crystal, symmetry, case, theory, remark, result, expt.
Ca₂SeTe, R3m, "(11-20) surface, 9.5 Å film", HSE06@PBE, -, EA 2.50 eV, -
WMoS₄, Pmma, "2D sheet, 2 layers", PBE0@PBE, -, theoretical minimum direct band gap 2.892 eV, "bulk WMoS4 (alloy, P63/mmc): smallest direct gap 1.92 eV (80 K, reflectance)"
Zn₂SeS, P3m1, "(11-20) surface, 9.7 Å film", Stillinger-Weber (force field), -, specific surface energy 1.04 J/m^2, -
AlIn₂GaAs₂Sb₂, Pmm2, -, PBEsol, doubtful, VRH shear modulus G 27.14 GPa; Young's modulus (Voigt–Reuss–Hill average) 69.67 GPa; Hill-averaged Poisson ratio 0.284; estimated Vickers hardness (empirical correlation) 4.098 GPa; longitudinal wave speed cL in a polycrystal 4.138 km/s; isotropic aggregate VS 2.274 km/s, -
Bi4SeS5, Pm, "sheet, 2 layers", PBE+D3(BJ), -, cleavage energy Ecl 0.37 J/m^2, -
FeMo2Ni2, C2/m, -, PET-OMat-S (machine-learned potential), not the ground state, isotropic aggregate VS 2.852 km/s; θD from the mean sound velocity 408.1 K, -
Au₃Bi, Pmmn, "(100) surface, 6.8 Å film", MACE-MPA-0 (machine-learned potential), -, specific surface energy 0.60 J/m^2, -
AlIn₃Ga₂P₂Sb₄, C2, -, LDA, -, formation energy referenced to the I-4m2 phases of In₂GaPSb₂ and Al₂GaPSb₂ 0.323 meV per atom, -
Sb₃AsN₄, -, 2D sheet, PBE, doubtful, ionization energy 4.76 eV, -
B2 SmCd, -, -, PBEsol, -, magnetic moment per atom 2.97 μB per atom, "saturation moment per atom 0.025 μB (polycrystal, 77 K, magnetization)"
Na₄SeS₅, Cm, -, vdW-DF-cx, doubtful, electron effective mass m* 0.52 m₀, -
CuZn, R-3m, "(11-20) surface, 3.9 Å film", r2SCAN, -, DOS within ~0.2 eV of EF 0.426 states/eV per atom, -